r²SCAN predicts that Ni4CoY (P6/mmm) has a density ρ of 7.90 g/cc, an energy above the convex hull of competing phases of 24 meV per atom, an E_coh of 4.82 eV per atom and a DOS at EF of 0.79 per eV per atom.
r²SCAN predicts that Rh2KAs2 (I4/mmm) has a volume of 21.4 Å³ per atom.
r²SCAN predicts that NiCo3FeSe5 (C2) (remark: the magnetic order is undecided) has a net magnetic moment μ of 0.00 Bohr magnetons per atom.
r²SCAN+D4 predicts that N2O6I2 (C2) has a net magnetic moment μ of 0.00 Bohr magnetons per atom.
r²SCANh gives ordered W0.5Mo0.5F3 (P4/mmm) a volume of 17.0 Å³ per atom.
r²SCAN predicts that Mg2NCl (R3m) has a net magnetic moment μ of 0.00 Bohr magnetons per atom.
r²SCAN+rVV10 predicts that GaBi2Te2Br5 (P-1) has a volume of 32.7 Å³ per atom.
r²SCAN gives LiCuRu2O6 (Immm) a ΔEf of -1.22 eV per atom.
HSEsol predicts that Ba2SnBr3Cl3 (Pnma) has a calculated band-gap energy of 4.44 eV.
GGA-PBE predicts that Gd2NCl2F (P-4m2) has a ΔEf of -2.42 eV per atom.
vdW-DF3-opt2 gives MoO2Br2 (Cc) a volume of 22.3 Å³ per atom.
HSE predicts that ordered MnSe0.5S0.5 (P-6m2) has a calculated band-gap energy of 2.03 eV.
HSE predicts that ZrCuKSe3 (Cmcm) has a ΔEf of -1.30 eV per atom.
r²SCAN+rVV10 gives Bi2Au2AgK3 (Pm) a volume of 33.2 Å³ per atom.
r²SCAN predicts that Pd12ScCa3Ge2 (P2_1/m) has a volume of 17.5 Å³ per atom.
r²SCAN+rVV10 predicts that Pb2TlKS3 (C2/m) has a volume of 31.2 Å³ per atom.
HSEsol predicts that ThHgCs2I6 (Fm-3m) has a net magnetic moment μ of 0.00 Bohr magnetons per atom.
r²SCAN gives PbGeF8 (P4_2/m) a ΔEf of -2.28 eV per atom.
r²SCAN gives TcLa2O5 (P2_1/m) a net magnetic moment μ of 0.00 Bohr magnetons per atom.
r²SCAN+U gives WFeMg2O6 (P1) a net magnetic moment μ of 0.00 Bohr magnetons per atom.
r²SCAN gives MnSr2SbO6 (I4/m) a density ρ of 5.97 g/cc, an energy above the convex hull of competing phases of -13 meV per atom and an E_coh of 5.13 eV per atom.
HSE gives EuSi(PO4)2 (P-3) a net magnetic moment μ of 0.58 Bohr magnetons per atom.
GGA-PBE predicts that Mn2Y3K2Te8 (P-3m1) has a volume of 36.1 Å³ per atom.
r²SCAN+U gives Mn3SrO4 (Pmn2_1) a net magnetic moment μ of 0.62 Bohr magnetons per atom.
r²SCAN+U gives MnO2 (C2/m) a density ρ of 4.77 g/cc and an energy above the convex hull of competing phases of 25 meV per atom. Experiment gives MnO2 (pyrolusite, P42/mnm) a density of 5 g/cm³.
HSE06 with spin-orbit coupling predicts that Cu2CaS2 (P-3m1) has a calculated band-gap energy of 2.42 eV.
HSE predicts that Pt3Cs2S4 (Fmmm) has a volume of 28.0 Å³ per atom. Experiment gives Pt3Cs2S4 (Fmmm) a volume of 26.22 Å³/atom (diffraction).
r²SCAN gives Lu4O5S (P-3m1) a density ρ of 9.66 g/cc, an energy above the convex hull of competing phases of 49 meV per atom and an E_coh of 7.06 eV per atom.
HSEsol predicts that Mo3KS3 (P6_3/m) has a calculated band-gap energy of 0.00 eV.
r²SCAN+rVV10 predicts that SnCl2F2 (I4/mmm) has a volume of 23.6 Å³ per atom.
r²SCAN with spin-orbit coupling predicts that NaTl2IrF6 (Fm-3m) has a r2SCAN+SOC band gap of 1.77 eV.
r²SCAN predicts that YbSr (Fd-3m) has a volume of 44.6 Å³ per atom.